Calculated properties

When PdCu3 (P4mm) is measured, the volume is 12.61 Å³/atom (diffraction). PBEsol gives one-dimensional long-period superstructure PdCu₃ (P4/mmm) an average volume per atom of 12 Å3/atom.